Simulation summary

BrCdCl5Fr2Mn [Cm]; DFT-HSE06; calculated VBM–CBM gap: 4.41 eV
CdSc2Se4 [P-42m]; DFT-PBEsol (remark: without LO-TO splitting); ω_max(Γ): 285 1/cm
hexagonal B2Ta, uniaxial ε_[11-20] = -3%, ε_⊥ = 0; DFT-HSE06; calculated VBM–CBM gap: 0.00 eV [measured: unstrained B2Ta (P6/mmm): band gap 0 eV (metallic, no gap)]
Fe2Ga2Ge [P-3m1]; DFT-r2SCAN (remark: not the ground state); density of states within about 0.2 eV of the Fermi energy: 0.510 states/eV per atom; spin polarization near the Fermi level: -35.22 %; maximum spin magnetic moment on a single atom: 2.399 μ_B
CaO6V2 [C2/m]; DFT-PBEsol (remark: without LO-TO splitting); ω_max(Γ): 999 1/cm [measured: highest zone-centre phonon 958 cm⁻¹ (powder, Raman spectroscopy)]
IrNiRhW [I-4m2]; RPA@PBEsol (remark: doubtful: it includes the strain energy of another functional's geometry); formation energy per atom: -0.22 eV atom⁻¹
Al4Co5Ge [P4/mmm]; DFT-PBEsol (remark: without LO-TO splitting); ω_max(Γ): 404 1/cm
Au4LaPd6Sr [Immm]; WC; formation energy per atom: -0.54 eV atom⁻¹
Ca3S2SrTe2 [Cmmm], -1.5% equibiaxial strain in (001); DFT-r2SCAN; average volume per atom: 28.6 Å^3/atom
α-BeO, +2% equibiaxial strain in (10-10); DFT-r2SCAN; lattice parameter c: 4.457 Å; ρ: 2.940 g/cm^3; average nearest-neighbor distance: 1.645 Å; shortest Be–neighbor distance in the first coordination shell: 1.645 Å; longest Be–neighbour distance in the first coordination sphere: 1.680 Å; lattice strain perpendicular to the (10-10) planes: -0.884 % [measured: unstrained BeO (P63mc): density 3.03 g/cm³ (293 K); unstrained BeO (wurtzite, P63mc): a = 2.698, c = 4.376 Å]
BiInTi6 [P-6m2]; SCAN (remark: doubtful: it includes the strain energy of another functional's geometry); formation energy per atom: -0.22 eV atom⁻¹
InO6SnSrY [R3]; DFT-r2SCAN; electron effective mass m*: 0.35 m_0